First-principles data

At the r²SCAN+SOC level, Ca2Rh2Mg (No. 71) shows a calculated bandgap energy of 0.00 eV.
According to HSE06 hybrid DFT, AlB3N4 (No. 8) has a calculated bandgap energy of 3.88 eV.
At the HSE06 hybrid DFT level, CaGe (Cmcm) shows a calculated bandgap energy of 0.00 eV.
At the HSE06 hybrid DFT level, NaLi3B2F10 (C2/m) (-0.5% biaxial strain in the (001) plane) shows an ε⊥ (normal to the (001) plane) of 0.333 %.
According to r2SCAN meta-GGA, lutetium oxysulphide (No. 194) (remark: doubtful) has an effective mass of electrons of 0.50 mₑ.
At the PET-MAD-S 1.6 (machine-learned potential) level, NbZrW (No. 74) shows a lowest zone-center optical phonon frequency (negative if imaginary) of 63.32 cm⁻¹.
In the lab, Rb2O2 (Immm) shows a formation enthalpy of -472 kJ/mol (298 K). At the GAM level, RbO (Cmce) (remark: doubtful: it includes the strain energy of another functional's geometry) shows an enthalpy of formation of -0.81 eV per atom.
At the r2SCAN meta-GGA level, Rb2LaBiSe4 (No. 10) shows a mean electronic dielectric constant ε∞ of 6.053 and a direction-averaged n(0) of 2.460.
According to DFT (PBEsol), HgBe3S3Se (No. 160) (-1% uniaxial strain along [11-20]) has a lowest zone-center optical phonon frequency (negative if imaginary) of 35.72 cm⁻¹.
Measurements on MgO2 (Pa-3) find a formation enthalpy of -148.9 kcal/mol (298 K). At the rMS-RPBEl level, cubic magnesium dioxide shows an enthalpy of formation of -1.60 eV per atom.
At the r2SCAN meta-GGA level, MgHgS2 (R3m) shows a harmonic average of the effective mass of holes over crystal directions of 0.353 mₑ and a structural energy difference relative to the P-4m2 form of 3.49 meV per atom.
At the MACE-MPA-0 (machine-learned potential) level, Sr2CaPbTe4 (P2/m) (+1% uniaxial strain along [001]) shows a volume per atom of 36.3 Å³ per atom.
According to GFN1-xTB (tight binding), Nb7Pt (No. 123) has a B0 of 109 GPa.
At the HSE06 hybrid DFT level, Ta3C2P (No. 194) (on the lattice of Zr3C2P) shows a N(E) within ~0.4 eV of EF of 0.434 states/eV per atom.
At the HSE06 hybrid DFT level, ordered GaP0.25As0.25Sb0.5 (No. 25) shows a volume per atom of 25.1 Å³ per atom.
According to GLLB-SC, GeSi3 (Pmma) (+1% uniaxial strain along [100]) has a calculated min. direct gap of 0.857 eV.
At the revTPSS level, YNi4Cu (F-43m) shows a N(E) within ~0.2 eV of EF of 1.077 states/eV per atom.
According to TM, NbFe4 (No. 139) has an enthalpy of formation of 0.01 eV per atom.
At the HSE06 hybrid DFT level, SrInSnH (No. 156) shows a calculated min. direct gap of 1.147 eV.
According to DFT (PBEsol), Sc5GaN6 (No. 10) (remark: doubtful: the gap is so narrow that the bands may be inverted) has an effective mass of electrons of 0.20 mₑ.
At the HSE03 level, KCuTe (No. 194) shows a calculated bandgap energy of 1.47 eV.
Experiment gives YTaO4 (P2/c) a volume of 12.22 Å³/atom (diffraction). At the HSE06 hybrid DFT level, M-YTaO4 (C2/c) shows a volume per atom of 12.2 Å³ per atom.
At the SOGGA level, LaScS2 (No. 166) (on the lattice of LaYS2) shows a ρ0λ within the basal plane of 14.78 10⁻¹⁶ Ω m² and a ρλ product along [001] of 11.35 10⁻¹⁶ Ω m².
At the HSE06+D3(BJ) level, Hf3S5Se (No. 8) shows a B0 of 45 GPa.
At the r2SCAN meta-GGA level, Hf5AlC2 (No. 187) shows an enthalpy of formation of -0.69 eV per atom.
At the DFT (PBEsol) level, Au2CuSn (No. 6) shows a N(E) within ~0.2 eV of EF of 0.326 states/eV per atom, a Voigt–Reuss–Hill shear modulus of 19.08 GPa, a Young's modulus (Voigt–Reuss–Hill average) of 53.23 GPa, a ħω_p (directional average) of 6.909 eV, an orientation-averaged ρλ product of 11.00 10⁻¹⁶ Ω m² and a ν_VRH of 0.395.
According to SevenNet-l3i5+D3(BJ) (machine-learned potential), ScFClI (R3m) (remark: without LO-TO splitting) has a highest optical phonon frequency at Γ of 314 cm⁻¹.
According to M06-SX, two-layer pseudowollastonite (monocalcium silicate) (No. 15) (+2.4% uniaxial strain along [001]) has a calculated min. direct gap of 6.777 eV.
According to DFT (PBEsol), Ag2AuIn (P4/mmm) has a N(E) within ~0.2 eV of EF of 0.285 states/eV per atom, an average vF of 11.82 10⁵ m/s, a Voigt–Reuss–Hill shear modulus of 24.83 GPa, a Young's modulus (Voigt–Reuss–Hill average) of 69.47 GPa, an elastic tensor component C11 of 137.1 GPa and an elastic tensor component C12 of 123.0 GPa.
At the DFT (PBEsol) level, ZrWTiN2 (No. 9) (remark: doubtful) shows an electron-phonon coupling parameter of 0.277 and an electronic MFP λe (T = 300 K) of 5.200 nm.
According to vdW-DF2, InSbS (P21/m) has a calculated bandgap energy of 0.71 eV.
In the lab, Cu2CdSnSe4 (I-42m) shows a volume of 24.26 Å³/atom (diffraction). According to SevenNet-l3i5 (machine-learned potential), stannite copper cadmium tin selenide (No. 121) has a volume per atom of 25.4 Å³ per atom.